First-principles data

Calculations on ScAgIn [#38] with HSE06 yield an E_f of -0.38 eV per atom.
With PBEsol, we obtain for In6GaSb2As5 [#160] a lowest q = 0 optical phonon frequency ν_opt (minus sign if imaginary) of 22.60 1/cm, an isotropic average of the lattice thermal conductivity tensor at 300 K of 9.709 W m-1 K-1, an in-plane (⊥ c) lattice thermal conductivity at 300 K of 10.40 W m-1 K-1 and an average κ_L at 300 K (isotopically pure) of 9.743 W m-1 K-1.
Calculations on NbRuCo2 [#123] (shear strain of +1.5% between the [001] and [110] directions) with r²SCAN (remark: without LO-TO splitting) yield a highest optical phonon frequency at Γ of 240 1/cm.
Calculations on La2InGa3Al4 [#38] (+1.6% [001] uniaxial strain) with SevenNet-l3i5 (machine-learned potential) (remark: without LO-TO splitting) yield a highest optical phonon frequency at Γ of 267 1/cm.
With mBEEF, we obtain for HfMoS3Te [P3m1] (at 4 GPa) a density of states within about 0.2 eV of the Fermi energy of 0.625 states/eV per atom.
With PBEsol, we obtain for Pd5Mg [#65] a compression modulus of 168 GPa.
Calculations on Sn4SiGe5 [Imm2] with r²SCAN yield an E_f of 0.08 eV per atom.
With PBEsol, we obtain for HfTi2Pt4Sb4 [#121] (remark: doubtful) a directionally averaged hole effective mass (harmonic mean) of 0.701 mₑ.
With HSE06, we obtain for Cs3TeH [#221] an atomic volume of 41.6 Å3/atom.
With HSE06, we obtain for V2SSe2Te [#156] a magnetic moment per atom of 0.44 μB/atom.
Calculations on TiPd2Cd [P4/mmm] with r2SCAN+D3(BJ)-ATM yield an atomic volume of 16.3 Å3/atom.
With PBEsol, we obtain for Ca3S2Se [P-3m1] (-2.4% biaxial strain in the (10-10) plane) a lowest q = 0 optical phonon frequency ν_opt (minus sign if imaginary) of 117.0 1/cm, an isotropic average of the lattice thermal conductivity tensor at 300 K of 11.91 W m-1 K-1, an in-plane (⊥ c) lattice thermal conductivity at 300 K of 12.46 W m-1 K-1, a c-axis lattice thermal conductivity at 300 K of 10.82 W m-1 K-1 and an average κ_L at 300 K (isotopically pure) of 12.59 W m-1 K-1.
Calculations on CaIrAs [#187] with r²SCAN yield an E_f of -0.81 eV per atom.
Calculations on BaAu2P4 [Fddd] with GLLB-SC yield a calculated band-gap energy of 0.65 eV.
With HISS, we obtain for InAl3N4 [Amm2] a calculated band-gap energy of 4.00 eV.
With PBEsol, we obtain for BeCd2HgTe4 [#121] an E_f of -0.30 eV per atom.
Calculations on PbGe5 [#44] with OFR2 yield an E_f of 0.11 eV per atom.
With r²SCAN, we obtain for Cs2RbTlPd2S4 [#8] (shear strain of +2.25% between the [001] and [010] directions) a strain energy E_s of 1.009 meV atom⁻¹ and a τ_shear of 0.507 GPa.
Calculations on KRbMg3GeP4 [#3] with RS-DDH yield a calculated smallest valence-to-conduction band gap at the same k-point of 2.280 eV.
Calculations on hexagonal ZnTe [#186] ((10-10) in-plane biaxial strain of +2.4%) with HSE06 yield a calculated band-gap energy of 1.95 eV. In experiments on ZnTe (P63mc), the band gap is 2.3 eV (nanostructure, micro-photoluminescence of single nanowires at room temperature).
With r²SCAN, we obtain for Nb3Mo2Rh [#123] a calculated band-gap energy of 0.00 eV.
With SevenNet-0 (machine-learned potential), we obtain for moncheite (PtTe2) (remark: without LO-TO splitting) a highest optical phonon frequency at Γ of 121 1/cm.
Calculations on Ba3Lu2O6 [#139] with r²SCAN yield a calculated band-gap energy of 2.75 eV.
With HSE06, we obtain for In4Al3P6As [R3m] a calculated smallest valence-to-conduction band gap at the same k-point of 1.904 eV and a directionally averaged hole effective mass (harmonic mean) of 0.293 mₑ.